First-principles data

Crystal & Space group & Case & Theory & Remark & Result & measured \\
\hline
SrSnP$_2$O$_8$ & P$\bar{3}$, #147 & - & evGW@r2SCAN & - & calculated widest band gap in the vicinity of the Fermi level 7.787 eV; calculated occupied-unoccupied gap 7.787 eV & SrSnP2O8 (phase not stated): optical gap 3.76 eV (UV absorption edge, UV-Vis absorption) \\
LuTeH (11$\bar{2}$0) surface & P$\bar{6}$m2, #187 & film thickness 3.9 Å & PBEsol & - & calculated direct gap E$_g$,dir 0.739 eV & - \\
SrPt$_2$In$_3$ & Cmcm, #63 & - & r2SCAN+SOC & - & mean density of states in a window of roughly ±0.4 eV centred on E$_F$ 0.340 states/eV per atom & - \\
FrAu$_3$Se$_2$ & C2/m, #12 & - & PET-MAD-S 1.6 (machine-learned potential) & - & VRH shear modulus G 6.17 GPa; Hill Young's modulus E$_H$ 15.80 GPa; Hill-averaged Poisson ratio 0.281; longitudinal sound velocity v$_l$ (polycrystalline) 1.545 km s⁻¹; transverse elastic wave velocity in the polycrystal 0.853 km s⁻¹; Θ$_D$ (elastic) 89.37 K & - \\
Sb$_2$Te$_2$Se & Cm, #8 & - & r2SCAN+rVV10 & doubtful: it includes the strain energy of another functional's geometry & ΔH$_{mix}$ relative to Sb$_2$Te$_3$ (R$\bar{3}$m) and Sb$_2$Se$_3$ (R$\bar{3}$m) 9.661 meV atom⁻¹ & - \\
Sr$_3$CaIrO$_6$ & R$\bar{3}$c, #167 & substitutional Cl impurity at the O site (ClO), 1 out of 24 & vdW-DF-cx & doubtful: it includes the strain energy of another functional's geometry & substitution energy E$_{sub}$ 1.9 eV & - \\
SrSiO3 & P-1 & Lu substituting for Sr (site 3 of 3), 1 in 6 & HSE06 & doubtful: it includes the strain energy of another functional's geometry & substitution energy E$_{sub}$ 1.7 eV & - \\
NbRhNi2 & Pmmn & Ru substituting for Rh, 1 in 8 & PBEsol & - & substitution energy E$_{sub}$ 0.5 eV & - \\
ScF$_3$ (scandium trifluoride) & R$\bar{3}$c, #167 & neutral F self-interstitial (F$_\text{i}$), 32-site supercell & r2SCAN-L & - & net spin magnetic moment per cell 1 μB; maximum spin magnetic moment on a single atom 0.446 μB & - \\
V$_3$Cu (010) surface & Cmmm, #65 & film thickness 7.8 Å & HISS & - & workfunction 4.4 eV & - \\
Mn3Fe4 & I4/mmm & - & MEAM (force field) & - & volume per atom 12 Å3/atom & - \\
ordered Ba$_{0.75}$Sr$_{0.25}$ (11$\bar{2}$0) surface & P$\bar{6}$m2, #187 & film thickness 4.3 Å & PET-OMAD-S (machine-learned potential) & - & specific surface energy 0.3 J/m² & - \\
In$_4$GaAlSb$_6$ & C2, #5 & substitutional Cd impurity at the In site (CdIn) (site 2 of 4), 1 out of 12 & HISS & - & mean density of states in a window of roughly ±0.4 eV centred on E$_F$ 0.316 states/eV per atom & - \\
TaIr & Pmma, #51 & - & rev-vdW-DF2 & - & mean density of states in a window of roughly ±0.4 eV centred on E$_F$ 0.779 states/eV per atom & - \\
Gadox (Gd$_2$O$_2$S) & - & (11$\bar{2}$0) face, film thickness 5.7 Å & PBEsol & - & net magnetic moment μ 2.8 Bohr magnetons per atom & - \\
SrPdAgAs$_2$ (100) surface & P4/nmm, #129 & film thickness 8.8 Å & HSE06 & doubtful: it includes the strain energy of another functional's geometry & specific surface energy 0.8 J/m² & - \\
SrSnO3 & Cmcm & (110) surface, 9.2 Å film & HSE06 & - & ionisation energy 5.9 eV & SrSnO3 (Pnma): ionisation energy 8.024 eV (film, 11 nm, in situ UPS) \\
ordered FrBr$_{0.8}$I$_{0.2}$ (100) surface & Immm, #71 & film thickness 10.5 Å & r2SCAN & - & ionisation energy 5.3 eV & - \\
ordered GaP$_{0.5}$As$_{0.5}$ & - & thin film exposing the (0001) face, thickness ~13 Å, In replacing the outermost Ga atoms & N12-SX & - & calculated energy gap 0.0 eV & - \\
Ba$_2$HgO$_2$Br$_2$ (010) surface & C2/m, #12 & film thickness 8.5 Å & r2SCAN+D4 & - & calculated energy gap 3.7 eV & - \\
RuIr$_3$ & Pm$\bar{3}$m, #221 & substitutional Cu impurity at the Ir site (CuIr), 1 out of 24 & r2SCAN & - & length of lattice vector a 3.822 Å; ⟨d$_{NN}$⟩ (dopant site, 12-fold coordination) 2.710 Å; atomic volume change ΔΩ/Ω$_0$ -0.403 % & - \\
orthorhombic PtSi & Pnma & Sn substituting for Pt, 1 in 16 & HSE06 & - & substitution energy E$_{sub}$ 4.6 eV & - \\
NbVCo$_2$ (110) surface & P4/mmm, #123 & film thickness 7.8 Å & N12 & - & mean density of states in a window of roughly ±0.2 eV centred on E$_F$ 0.966 states/eV per atom; maximum spin magnetic moment on a single atom 0.000 μB & - \\
NiHfAs$_2$ & - & thin film exposing the (100) face, approximately 10 Å thick, indexed in the ordered unit cell, with Bi on the outermost As sites & LDA & - & workfunction 4.2 eV & - \\
Ag$_3$Br$_5$ & C2/m, #12 & - & PET-OMat-S (machine-learned potential) & - & Θ$_D$ (elastic) 114.8 K & - \\
Ba$_2$GeNAs (010) surface & P2$_1$/m, #11 & film thickness 8.4 Å & HSE06 & - & EA 2.2 eV & - \\
Al5P3AsSb & R3m & (11-20) surface, 4.0 Å film & mTASK & - & ionisation energy 5.9 eV & - \\
Ba$_2$TlPCl$_2$ & P$\bar{6}$m2, #187 & - & r2SCAN & - & volume per atom 35 Å3/atom & - \\
SrGeV$_2$O$_8$ (110) surface & C2/m, #12 & film thickness 9.2 Å & BLYP & doubtful: it includes the strain energy of another functional's geometry & specific surface energy 0.7 J/m² & - \\
RuNi$_2$Cu$_2$ (0001) surface & R$\bar{3}$m, #166 & film thickness 10.2 Å & SevenNet-0 (machine-learned potential) & - & specific surface energy 1.2 J/m² & - \\
Rh4Co & I4/m & neutral Co vacancy, 30-atom cell, Co-rich & BEEF-vdW & doubtful: it includes the strain energy of another functional's geometry & defect formation energy 1.2 eV & - \\
Cu3AsS4 & Pmn21 & Br substituting for S (site 2 of 3), 1 in 16 & PET-OMAD-S (machine-learned potential) & - & substitution energy E$_{sub}$ 0.1 eV & - \\